r²SCAN predicts that TiNi2 in Fd-3m (-0.8% uniaxial strain along [001]) (remark: without LO-TO splitting) has a highest phonon wavenumber at q = 0 (without LO–TO splitting) of 415 cm-1.
SevenNet-0 (machine-learned potential) gives ZrTi3N2S2 in P3m1 (remark: without LO-TO splitting) a highest phonon wavenumber at q = 0 (without LO–TO splitting) of 521 cm-1.
PET-OMat-S (machine-learned potential) gives Ga5 In1 P6 in Pmm2 (remark: without LO-TO splitting) a highest phonon wavenumber at q = 0 (without LO–TO splitting) of 370 cm-1.
EAM (force field) predicts that Ag1 Ti2 in I4/mmm (+2% uniaxial strain along [100]) (remark: without LO-TO splitting) has a highest phonon wavenumber at q = 0 (without LO–TO splitting) of 242 cm-1.
r²SCAN gives rhombohedral perovskite KNbO₃ (+2% biaxial strain in the (0001) plane, other dimensions held) (remark: without LO-TO splitting) a highest phonon wavenumber at q = 0 (without LO–TO splitting) of 596 cm-1. In the lab, unstrained KNbO3 (R3m) shows a highest zone-centre phonon of 600 cm⁻¹ (A1(TO) frequency).
HSE predicts that Al1 B1 N1 P1 in Pmm2 (-3% biaxial strain in the (010) plane) (remark: without LO-TO splitting) has a highest phonon wavenumber at q = 0 (without LO–TO splitting) of 882 cm-1.
r²SCAN predicts that O2 Si1 in P6₃22 (+3.38% shear strain between [11-20] and [1-100]) (remark: without LO-TO splitting) has a highest phonon wavenumber at q = 0 (without LO–TO splitting) of 1246 cm-1. Measurements on unstrained O2 Si1 (P42/mnm) find a highest zone-centre phonon of 966.2 cm⁻¹ (Raman).
PET-OMAD-S (machine-learned potential) predicts that PtAlSi in F-43m (remark: without LO-TO splitting) has a highest phonon wavenumber at q = 0 (without LO–TO splitting) of 295 cm-1.
GGA-PBEsol gives As4 Hg2 Si1 Sn1 in I4̄ (remark: without LO-TO splitting) a highest phonon wavenumber at q = 0 (without LO–TO splitting) of 357 cm-1.
HSE gives Pt2Mo-type MoNi2 in Immm (remark: without LO-TO splitting) a highest phonon wavenumber at q = 0 (without LO–TO splitting) of 264 cm-1.
r²SCAN predicts that B3 In1 N3 P1 in R3m (remark: without LO-TO splitting) has a highest phonon wavenumber at q = 0 (without LO–TO splitting) of 1246 cm-1.
r²SCAN gives Br1 Cl1 H2 O2 Pb1 Sr1 in Cm (remark: without LO-TO splitting) a highest phonon wavenumber at q = 0 (without LO–TO splitting) of 3764 cm-1.